{"compound": "SrPdP", "space_group": "P63/mmc, no. 194", "method": "r2SCAN meta-GGA", "average volume per atom [Å^3/atom]": 22.0}
{"compound": "La5Zr3N8", "space_group": "R-3m, no. 166", "method": "r2SCAN meta-GGA", "average volume per atom [Å^3/atom]": 15.6}
{"compound": "Ba2Zn2As3", "space_group": "C2/m, no. 12", "method": "r2SCAN meta-GGA", "average volume per atom [Å^3/atom]": 26.6}
{"compound": "c-boron arsenide", "method": "HSE06 hybrid DFT", "average volume per atom [Å^3/atom]": 13.6, "observed": "volume 13.63 Å³/atom (diffraction)"}
{"compound": "Sm2MgGe2", "space_group": "P4/mbm, no. 127", "method": "r2SCAN meta-GGA", "average volume per atom [Å^3/atom]": 23.5}
{"compound": "zinc-blende CdSe", "space_group": "F-43m", "method": "HSE06 hybrid DFT", "average volume per atom [Å^3/atom]": 29.0, "observed": "CdSe (P63mc): volume 28.05 Å³/atom (diffraction)"}
{"compound": "Sc2NiS", "space_group": "Cmcm", "method": "r2SCAN meta-GGA", "average volume per atom [Å^3/atom]": 17.2}
{"compound": "Sr3Al3N5", "space_group": "P-1, no. 2", "method": "r2SCAN meta-GGA", "average volume per atom [Å^3/atom]": 14.6}
{"compound": "HfSe5", "space_group": "Cmcm, no. 63", "method": "r2SCAN+rVV10", "average volume per atom [Å^3/atom]": 26.0}
{"compound": "ordered BeSn0.5Si0.5As2", "space_group": "I-4, no. 82", "method": "r2SCAN meta-GGA", "average volume per atom [Å^3/atom]": 20.6}
{"compound": "CuGeAsTe", "space_group": "I212121, no. 24", "method": "r2SCAN+rVV10", "average volume per atom [Å^3/atom]": 24.0}
{"compound": "TaVO4", "space_group": "I41md, no. 109", "method": "r2SCAN meta-GGA", "average volume per atom [Å^3/atom]": 11.0}
{"compound": "Ti4GaSn", "space_group": "P-6m2, no. 187", "method": "r2SCAN+rVV10", "average volume per atom [Å^3/atom]": 17.0}
{"compound": "Ti4Rh3", "space_group": "R-3, no. 148", "method": "r2SCAN meta-GGA", "average volume per atom [Å^3/atom]": 14.8}
{"compound": "PbCr2TeO8", "space_group": "Cmmm, no. 65", "method": "r2SCAN+U", "average volume per atom [Å^3/atom]": 11.3}
{"compound": "La3ZnO6", "space_group": "Cmc21, no. 36", "method": "r2SCAN meta-GGA", "average volume per atom [Å^3/atom]": 15.9}
{"compound": "Sr2CdBr6", "space_group": "P21/c, no. 14", "method": "r2SCAN+rVV10", "average volume per atom [Å^3/atom]": 30.2}
{"compound": "PtAg8", "space_group": "I4/mmm, no. 139", "method": "r2SCAN meta-GGA", "average volume per atom [Å^3/atom]": 17.0}
{"compound": "ZnAlON", "space_group": "Pca21, no. 29", "method": "HSEsol", "average volume per atom [Å^3/atom]": 10.8}
{"compound": "ordered Mg0.5Hg0.25Cd0.25Se", "space_group": "I-4, no. 82", "method": "r2SCAN+rVV10", "average volume per atom [Å^3/atom]": 27.3}
{"compound": "KBaGdMo3O12", "space_group": "C2, no. 5", "method": "r2SCAN+U", "average volume per atom [Å^3/atom]": 15.1}
{"compound": "Y3HfN4", "space_group": "Cmmm, no. 65", "method": "r2SCAN meta-GGA", "average volume per atom [Å^3/atom]": 13.7}
{"compound": "TlLaTe2", "space_group": "R-3m", "method": "r2SCAN+rVV10", "average volume per atom [Å^3/atom]": 37.3}
{"compound": "Ta4MoAs4", "space_group": "I4/m, no. 87", "method": "r2SCAN meta-GGA", "average volume per atom [Å^3/atom]": 18.2}
{"compound": "LiThIr4", "space_group": "F-43m, no. 216", "method": "r2SCAN meta-GGA", "average volume per atom [Å^3/atom]": 17.5}
{"compound": "half-Heusler MnNiSb", "method": "r2SCAN meta-GGA", "average volume per atom [Å^3/atom]": 17.0, "observed": "volume 17.35 Å³/atom (diffraction)"}
{"compound": "CuNb2CS2", "space_group": "P3m1", "method": "r2SCAN meta-GGA", "average volume per atom [Å^3/atom]": 14.7}
{"compound": "Ba2CaWO6 (barium calcium tungstate)", "space_group": "I4/m, no. 87", "method": "r2SCAN meta-GGA", "average volume per atom [Å^3/atom]": 14.8, "observed": "volume 14.76 Å³/atom (diffraction)"}
{"compound": "LiLaF4", "space_group": "I41/a, no. 88", "method": "r2SCAN meta-GGA", "average volume per atom [Å^3/atom]": 13.7}
{"compound": "BaTiSi3O9", "space_group": "P-6c2, no. 188", "method": "r2SCAN+rVV10", "average volume per atom [Å^3/atom]": 13.3, "observed": "volume 13.31 Å³/atom (diffraction)"}
{"compound": "AgCd2GaSe2S2", "space_group": "Cm, no. 8", "method": "r2SCAN+rVV10", "average volume per atom [Å^3/atom]": 24.6}
{"compound": "CaZrTi2O7", "space_group": "P-1, no. 2", "method": "HSE06 hybrid DFT", "average volume per atom [Å^3/atom]": 11.5}